DFT results

| Formula | Space group | Case | Method | Volume [Å³/atom] | observed |
|---|---|---|---|---|---|
| EuGe2-type BaSi<sub>2</sub> | - | -0.75% biaxial strain in the (10-10) plane | r²SCAN+rVV10+SOC | 25.0 | unstrained BaSi2 (P-3m1): volume = 25.20 Å³/atom (diffraction) |
| Ga<sub>2</sub>ZnSiP<sub>4</sub> | I-42m | - | SCAN+rVV10 | 19.4 | - |
| strontium arsenide SrAs<sub>3</sub> | C2/m | - | HISS | 25.7 | - |
| intermetallic WRu<sub>4</sub>Al<sub>3</sub> | I4/mmm | -0.75% uniaxial strain along [100] | HSE06 | 13.5 | - |
| sodium tantalum bismuth oxide Na<sub>3</sub>Ta<sub>2</sub>BiO<sub>9</sub> | P-3m1 | - | PBEsol | 12.8 | - |
| scandium bismuth selenide Sc<sub>3</sub>Bi<sub>2</sub>Se | Immm | - | MACE-MPA-0 (machine-learned potential) | 25.0 | - |
| Sr2Ag2S2Se | C2/m | - | PET-OMat-S (machine-learned potential) | 25.9 | - |
| WTaGe<sub>2</sub>Si<sub>2</sub> | C2/m | - | PBEsol | 14.6 | - |
| Cd<sub>5</sub>SnSe<sub>5</sub>Te | P3m1 | - | PET-OMat-S (machine-learned potential) | 25.2 | - |
| scandium carbide Sc<sub>2</sub>C | P-3m1 | -0.5% biaxial strain in the (0001) plane | r²SCAN+D3(BJ)-ATM | 17.6 | - |
| rubidium scandium chloride Rb<sub>3</sub>ScCl<sub>6</sub> | R-3 | - | LDA | 30.0 | Rb3ScCl6 (Fm-3m): volume = 30.52 Å³/atom (293 K, diffraction) |
| ordered K<sub>0.5</sub>Rb<sub>0.5</sub>Au | P4/mmm | - | OFR2 | 31.0 | - |